Computed values

When the tetragonal Cd2 Cu5 Ga4 Na1(001) surface (P4/mbm) is calculated with r2SCAN meta-GGA, the surface formation energy is 0.74 J/m2. We ran r2SCAN meta-GGA on tetragonal Au1 Ti1 (P4/nmm) and found that its volume per atom is 17.0 Å³ per atom. Experiment gives Au1 Ti1 (Pm-3m) a volume of 17.23 Å³/atom (diffraction). We ran r2SCAN+rVV10, against HSE06's band edges on Hᵢ in orthorhombic Se5 Te1 W3 (Cmc2₁) and found that its donor level below the CBM is 0.22 eV, its energy separation between the deepest defect level and the nearest band edge is 0.22 eV and its ΔE_form(H_i, q = +1) at the VBM is 0.80 eV. When monoclinic Ge3 Mo1 O12 W2 (C2/m) is calculated with r2SCAN+rVV10, the mass per unit volume is 7.96 g/cm3, the energy relative to competing phases is 30 meV atom⁻¹ and the cohesive energy is 5.85 eV/atom.